| Compound | Space group | Method | DOS within ~0.2 eV of EF [states/eV per atom] | Spin polarization around the Fermi energy [%] | max. atomic spin moment ms [Bohr magnetons] | experimental value |
|---|---|---|---|---|---|---|
| Pr1 Rh2 Si2 | I4/mmm, #139 | DFT (PBEsol) | 1.438 | 64.82 | 1.953 | ordered moment = 2.99 μB (polycrystal, for Pr, neutron diffraction) |